Simulation summary

* cyanospinel K2Hg(CN)4: r2SCAN+D3 formation energy -0.01 eV/atom [lab value: formation enthalpy -32.2 kJ/mol, or -0.0303 eV/atom]
* ceria (CeO2) [Fm-3m]: r2SCANh low-frequency dielectric constant 27.5 [lab value: static permittivity 21]
* orthorhombic Ca2Ge: rev-vdW-DF2 formation energy -0.68 eV/atom
* TlCl [Pm-3m]: MS2 lattice constant a 3.812 Å [lab value: a = 3.834 Å (CsCl type, 298 K)]
* CsCl-type CsI [Pm-3m]: PET-MAD (a learned potential that was trained on r2SCAN), at its own relaxed structure and not DFT's formation energy -1.79 eV/atom [lab value: formation enthalpy -83.9 kcal/mol (298 K)]
* Co2FeGa [Fm-3m, #225]: vdW-DF-cx mean atomic volume 11.3 Å³ per atom [lab value: volume 11.80 Å³/atom (diffraction)]
* rutile NiF2: DFT (r2SCAN) cohesive energy E_coh 4.37 eV/atom [lab value: cohesive energy 4.26 eV per atom (heats of formation)]
* Magnéli phase V5O9 [P-1, #2]: r2SCAN+U magnetic moment 0.50 μ_B/atom
* SrGa2S4 [Fddd]: HSE06+D3 ε_∞ 4.85
* rock-salt NaF [Fm-3m, #225]: LAK ω_TO(Γ) 288 cm^-1 [lab value: zone-centre TO phonon 239 cm⁻¹ (rock-salt, neutron scattering)]
* Co2MnSn [Fm-3m]: optB86b-vdW magnetic moment 1.26 μ_B/atom [lab value: saturation moment per atom 1.235 μB (powder, 5 K, SQUID)]
* CaPtO3 [Cmcm]: r2SCAN+D3 G_iso 82.9 GPa, isotropic Young's modulus 215 GPa, effective isotropic Poisson ratio 0.296, C11 382 GPa, C12 107 GPa, C13 73.6 GPa
* Sr2ZnSn2OS6 [P-421m, #113]: vdW-DF2 mean atomic volume 26.9 Å³ per atom
* sylvanite (AgAuTe4): DFT (r2SCAN) (remark: without LO-TO splitting) top zone-centre optical mode 170 cm^-1 [lab value: highest zone-centre phonon 158 cm⁻¹ (300 K, polarized Raman)]
* matlockite-type SrClF [P4/nmm]: BEEF-vdW lattice constant a 4.206 Å, cell length c 7.129 Å [lab value: a = 4.126 Å (PbFCl type)]
* hübnerite (MnWO4): PBE+U ε_∞ 4.92 [lab value: electronic permittivity 5.59 (monoclinic wolframite-type, single crystal, along a, 10 K, polarized infrared reflectivity)]
* BaTm2CuO5 [Pnma, #62]: HSE06+D3 (remark: 4f moments left out) spin moment at the Cu site 0.71 μ_B
* Heusler Ni2HfGa: AM05 magnetic moment 0.00 μ_B/atom
* YbAgGe [P-62m]: PBE0 formation energy -0.40 eV/atom
* cubic CsPbCl3 [Pm-3m, #221]: HSEsol bulk modulus B_0 25 GPa [lab value: bulk modulus 20.5 GPa (cubic perovskite, 323 K, adiabatic, from single-crystal constants, pulse ultrasonic elastic constants)]
* MnGeP2 [I-42d]: DFT (r2SCAN) lattice constant a 5.579 Å, cell length c 10.599 Å
* hexagonal MnPtGa [P63/mmc]: r2SCAN+rVV10 formation energy -0.66 eV/atom
* hexagonal LaBr3: r2SCAN0 lattice constant a 8.059 Å, cell length c 4.505 Å [lab value: a = 7.971, c = 4.522 Å]
* Zn4Si2O7(OH)2·H2O [Imm2, #44]: MS2 theoretical smallest valence-to-conduction band separation at the same k-point 3.66 eV
* CuP2 [P21/c, #14]: rVV10 formation energy -0.11 eV/atom [lab value: formation enthalpy -0.419 eV/atom (298 K)]
* PrFe4P12 [Im-3]: DFT-PBEsol C33 355 GPa, C44 120 GPa, C66 120 GPa
* zinc-blende CdSe: vdW-DF-cx C33 60.8 GPa, C44 20.3 GPa, C66 20.3 GPa
* alpha-CaF2: HSE06+D3 ε_∞ 2.12 [lab value: electronic permittivity 2.06]
* MgNb2O6 [Pbcn, #60]: DFT-PBE ε_∞ 4.86
* V4O7 [P-1]: MS2 compressional wave velocity v_p 8.39 km s⁻¹, transverse sound speed c_T 4.33 km s⁻¹, Debye temperature T_D 666 K [lab value: Debye temperature 729 K]
* α-SnSe [Pnma, #62]: PBE+D3 low-frequency dielectric constant 54.4 [lab value: static permittivity 45 (orthorhombic, distorted NaCl)]
* full-Heusler Pd2TiSn: DFT (r2SCAN) lattice constant a 6.430 Å [lab value: a = 6.335 Å (cubic MnCu2Al-type full Heusler, 300 K, powder XRD)]